Computed values

rhombohedral In$_4$PbP$_4$Se in R3m / DFT (PBEsol) / mean electron mass: 0.73 electron masses
CsCaN3O6 in R3 / hybrid DFT (HSE06) / volume: 16 Å³ per atom
tetragonal Y$_2$AsN in P4/mmm, P = 5 GPa / DFT (r2SCAN) / lowest optical phonon at the zone centre (negative if imaginary): -172.6 cm⁻¹
orthorhombic Mo$_2$WSi$_6$ in C222 / DFT (r2SCAN) (remark: doubtful: the gap is so narrow that the bands may be crossed or inverted) / calculated band gap: 0.0 eV
BaIn2Ga2 in I4/mmm / DFT (PBEsol) / elastic constant C33: 86.76 GPa / elastic constant C44: 37.71 GPa / Poisson's ratio (Hill average): 0.240 / longitudinal speed of sound in a polycrystal: 3.623 km/s / transverse speed of sound in a polycrystal: 2.120 km/s / elastic Debye temperature: 239.1 K
tetragonal Zn$_2$SnCdTe$_4$ in I$\bar{4}$, +1.5% uniaxial deformation along [001], cell otherwise fixed / DFT (PBEsol) / calculated smallest direct gap: 1.277 eV
monoclinic Zn$_3$HgSe$_2$Te$_2$ in Pm / DFT (r2SCAN) (remark: without LO-TO splitting) / top optical phonon: 210 cm⁻¹
tetragonal InAg$_2$CaS$_4$ in I$\bar{4}$2m / hybrid DFT (HSE06) / elastic constant C33: 77.87 GPa / elastic constant C44: 5.64 GPa / Poisson's ratio (Hill average): 0.374
orthorhombic InScY$_2$N$_4$ in Cmmm, under biaxial strain of +2.4% in the (001) plane / DFT (PBEsol) / energy relative to the unstrained cell: 17.42 meV/atom / mean in-plane stress, positive in tension: 8.530 GPa
monoclinic InAl$_2$GaAsBi$_3$ in Pm, P = 3 GPa / DFT (r2SCAN) (remark: without LO-TO splitting) / top optical phonon: 333 cm⁻¹
hexagonal zinc selenide (ZnSe) in P6$_2$22 / r²SCAN+D3(BJ) / volume: 20 Å³ per atom [experiment: ZnSe (F-43m): volume = 22.55 Å³/atom (diffraction)]
tetragonal barium zirconate (BaZrO$_3$) in I4/mcm, under biaxial strain of -1.5% in the (001) plane / DFT (r2SCAN) / lowest optical phonon at the zone centre (negative if imaginary): 76.48 cm⁻¹ / mean electronic relative permittivity: 4.496 / long-wavelength refractive index (mean over directions): 2.120 / birefringence (extraordinary less ordinary index): 0.002 [experiment: unstrained BaZrO3 (Pm-3m): electronic permittivity = 4]
ZrZnIn2 in P4/mmm / PET-OMat-S (machine-learned potential) / bulk modulus: 80 GPa
SiGe3S8 in I-42m / rVV10 / volume: 22 Å³ per atom
orthorhombic CuLuSrSe$_2$S in Cmc2$_1$ / hybrid DFT (HSE06) / volume: 23 Å³ per atom
tetragonal NaRb$_5$O$_2$Te in P4/mmm / SevenNet-l3i5 (machine-learned potential) / shear modulus (Hill average): 7.50 GPa / Young's modulus (Hill average): 19.50 GPa / elastic constant C11: 29.16 GPa / elastic constant C12: 8.21 GPa / elastic constant C13: 11.37 GPa / elastic constant C33: 26.53 GPa